DFT results

PBEsol predicts that a neutral vanadium vacancy defect in LiVF$_{4}$ (Cmmm) (24-atom cell) has a density of states within about 0.4 eV of the Fermi level of 0.493 states/eV per atom, a spin polarisation near the Fermi level of 80.03 %, a net spin moment of the cell of 3 μB and a largest spin moment on one atom of 1.052 μB.
r2SCAN predicts that a (001) slab of lacunar spinel Ti$_{4}$GaS$_{8}$ (9.8 Å film) has a surface energy of 0.29 J/m2.
HSE06 predicts that the (100) surface of stishovite (SiO2) (P42/mnm) (8.4 Å film) has a theoretical smallest direct gap of 6.807 eV. Experiment gives bulk SiO2 (P42/mnm) an optical gap of 8.75 eV (single crystal, 290 K, optical absorption threshold).
LDA predicts that a (100) slab of Cd$_{4}$AsSe$_{2}$I (I$\bar{4}$2m) (9.3 Å film) has an electron affinity of 4.23 eV.
r2SCAN+SOC predicts that Sc$_{3}$Ru$_{2}$Ga (P4/mmm) has a volume of 17.1 Å³/atom.
AM05 predicts that the (101) surface of Mn3B2 (P4/mbm) (7.7 Å film) has a work function of 3.96 eV.
r2SCAN predicts that Ag substituting for Zr (8-fold site) in Zr3GeO8 (I-42m) (1 in 6) has a lattice constant a of 5.043 Å, a lattice constant c of 10.53 Å, a mean distance from the doped site to its 8 nearest neighbours of 2.297 Å and a change in volume per atom of 1.478 %.
r2SCAN predicts that Mg$_{3}$Y$_{4}$Ru$_{2}$ (P2/m) has a volume of 25.1 Å³/atom.
r2SCAN predicts that ordered La$_{2}$Cu$_{3}$Zn$_{0.5}$Cd$_{0.5}$Sn$_{4}$ (I$\bar{4}$2m) has a density of 7.709 g/cm³, a mean distance to the nearest neighbour of 2.765 Å, a lattice constant a of 6.336 Å, a lattice constant c of 22.15 Å, a mean distance from Zn to its 4 nearest neighbours of 2.662 Å and a mean distance from Cd to its 4 nearest neighbours of 2.781 Å.
r2SCANh predicts that a substitutional As impurity at the P site (site 3 of 4) in PtSi$_{4}$P$_{4}$ (P1) (25% As) has a theoretical widest gap near the Fermi level of 0.559 eV and a theoretical gap between filled and empty levels of 0.559 eV.
MS2 predicts that Ca substituting for Li in LiNbO2 (P63/mmc) (1 in 8) has a theoretical widest gap near the Fermi level of 1.804 eV and a theoretical gap between filled and empty levels of 0.000 eV.
HSE06 gives a slab model of the (110) surface of Au$_{8}$Sb (about 13 Å thick) a density of states within about 0.2 eV of the Fermi level of 0.305 states/eV per atom.
r2SCAN+rVV10 predicts that TaRu6Al5 (C2/m) has a density of states within about 0.4 eV of the Fermi level of 0.618 states/eV per atom.
r2SCAN+D4 predicts that a (010) slab of Ga$_{2}$AlB$_{2}$P$_{5}$ (Cm) (3.5 Å film) has a theoretical smallest direct gap of 2.034 eV.
r2SCAN predicts that the (100) surface of Rb2PdH2 (I4/mmm) (10.6 Å film) (remark: doubtful) has a work function of 2.30 eV.
CAM-B3LYP gives Na$_{6}$CoSe$_{4}$ (P6$_{3}$mc) a theoretical widest gap near the Fermi level of 5.192 eV, a theoretical gap between filled and empty levels of 5.192 eV and a largest spin moment on one atom of 2.557 μB.
r2SCAN predicts that a slab model of the (100) surface of Ag$_{3}$Sn (about 9 Å thick ({11-20} on the underlying hexagonal axes)) has a work function of 4.28 eV.
HSE06 predicts that the (11-20) face of AuCl2K (P63/mmc) (film 12.4 angstroms in thickness) has a theoretical smallest direct gap of 4.778 eV.
LDA predicts that a (001) slab of ScAgTe$_{2}$ (P$\bar{4}$2$_{1}$m) (4.6 Å film) (remark: doubtful: it includes the strain energy of another functional's geometry) has a surface energy of 0.30 J/m2.
HSE06 predicts that a (100) slab of Y$_{2}$Sc$_{2}$CSb$_{2}$ (I4/mmm) (6.7 Å film) has a theoretical band gap of 0.00 eV.
PET-OMat-S (machine-learned potential) gives a neutral Pt vacancy defect (site 5 of 5) in ScPt$_{12}$Sn$_{3}$ (P4/mmm) (32-atom cell, from the pure elements) a defect formation energy of 0.56 eV.
r2SCAN predicts that a slab model of the (100) surface of BaInP (about 8 Å thick (on the ordered crystal's own axes)) has a work function of 3.20 eV.
HISS gives neutral interstitial B in Mg$_{3}$Y$_{3}$AuAgCu (P3) (27-atom cell) a density of states within about 0.4 eV of the Fermi level of 0.572 states/eV per atom.
N12-SX predicts that YInSe3 (P3m1) has a theoretical band gap of 1.52 eV.